Calculated properties

- Nb, at p = 6 GPa: DFT-PBEsol electronic DOS in a window of about ±0.2 eV centered on the Fermi energy 1.413 states/eV per atom, ⟨v_F⟩ 5.963 10⁵ m/s, T_m 2882 K [observed: Nb (Im-3m) at ambient pressure: melting point = 2750 K (CRC Handbook value)]